Computed values

crystal  symmetry  system  method  remark  result  expt.
MnBiSe2I  C2/m, #12  Si_Bi, doped with 25% silicon  r2SCAN meta-GGA  not the ground state  length of lattice vector a 13.55 angstrom; lattice parameter b 4.060 angstrom; length of lattice vector c 10.22 angstrom; average distance from the impurity site to the 5 nearest atoms 2.774 angstrom; change in average atomic volume -0.654 %  -
WO3 (tungsten trioxide)  P63/mcm, #193  -  r2SCAN meta-GGA  -  length of lattice vector a 7.453 angstrom; length of lattice vector c 7.498 angstrom  a = 7.324, c = 7.663 Å (powder X-ray diffraction)
tetragonal SrTiO3  I4/mcm  Se substituting for O (4-fold site), 1 in 24  r2SCAN meta-GGA  -  length of lattice vector a 5.673 angstrom; length of lattice vector c 7.807 angstrom; average distance from the impurity site to the 2 nearest atoms 2.342 angstrom; change in average atomic volume 5.428 %  -
ordered In0.75Ga0.25P0.5Sb0.5  R3m, #160  -  r2SCAN meta-GGA  -  length of lattice vector a 4.326 angstrom; length of lattice vector c 42.54 angstrom; theoretical density 5.199 g/cm3; avg. NN distance r_NN 2.578 angstrom; shortest nearest-neighbor distance 2.365 angstrom  -
ordered PbS0.5Se0.25Te0.25  Pm, #6  Cl_S (site 1 of 2), site fraction 1/8  r²SCAN+rVV10  -  length of lattice vector a 4.398 angstrom; lattice parameter b 4.363 angstrom; length of lattice vector c 12.32 angstrom; average distance from the impurity site to the 6 nearest atoms 3.191 angstrom; change in average atomic volume 0.502 %  -
fcc gold  -  Zr_Au, site fraction 1/27  r2SCAN meta-GGA  -  length of lattice vector a 4.136 angstrom; average distance from the impurity site to the 12 nearest atoms 2.906 angstrom; change in average atomic volume 0.915 %  -
Y2Hf2Ir3  R-3m, #166  -  r2SCAN meta-GGA  -  length of lattice vector a 4.593 angstrom; length of lattice vector c 24.05 angstrom; theoretical density 12.60 g/cm3; avg. NN distance r_NN 2.818 angstrom; shortest nearest-neighbor distance 2.764 angstrom  -
ordered ZrBr2.5Cl0.5  Amm2, #38  -  r²SCAN+D3(BJ)  -  length of lattice vector a 6.226 angstrom; lattice parameter b 11.74 angstrom; length of lattice vector c 6.664 angstrom  -
NiAs-type SnCu  P63/mmc  In substituting for Sn, 25% In  r2SCAN meta-GGA  -  length of lattice vector a 4.123 angstrom; length of lattice vector c 5.020 angstrom; average distance from the impurity site to the 6 nearest atoms 2.693 angstrom; change in average atomic volume -0.669 %  -
cubic barium stannate  Pm-3m, #221  Fe_Sn, site fraction 1/8  r2SCAN meta-GGA  -  length of lattice vector a 4.111 angstrom; average distance from the impurity site to the 6 nearest atoms 2.000 angstrom; change in average atomic volume -1.435 %  -
AgTeO3  P21/m, #11  Hg_Ag (6-fold site), site fraction 1/8  r2SCAN meta-GGA  -  length of lattice vector a 5.479 angstrom; lattice parameter b 7.414 angstrom; length of lattice vector c 7.028 angstrom; average distance from the impurity site to the 6 nearest atoms 2.635 angstrom; change in average atomic volume 1.287 %  -
shcherbinaite (vanadium pentoxide)  -  As_V, doped with 12.5% arsenic  r2SCAN meta-GGA  -  length of lattice vector a 3.515 angstrom; lattice parameter b 11.53 angstrom; length of lattice vector c 4.343 angstrom; average distance from the impurity site to the 5 nearest atoms 1.798 angstrom; change in average atomic volume -1.297 %  -
TiPdZnAl  F-43m, #216  -  r2SCAN meta-GGA  -  length of lattice vector a 6.191 angstrom; theoretical density 6.903 g/cm3; avg. NN distance r_NN 2.681 angstrom; shortest nearest-neighbor distance 2.681 angstrom  -
Pt4AuCu  P4/mmm, #123  -  r2SCAN meta-GGA  -  length of lattice vector a 2.771 angstrom; length of lattice vector c 11.75 angstrom  -
Ta2NbWS8  P-6m2, #187  -  r²SCAN+D3(BJ)  -  length of lattice vector a 3.285 angstrom; length of lattice vector c 24.54 angstrom  -
LaCuSe2  P21/c, #14  Cl_Se (3-fold site), site fraction 1/16  r2SCAN meta-GGA  -  length of lattice vector a 6.755 angstrom; lattice parameter b 7.650 angstrom; length of lattice vector c 7.382 angstrom; average distance from the impurity site to the 3 nearest atoms 2.823 angstrom; change in average atomic volume 1.410 %  -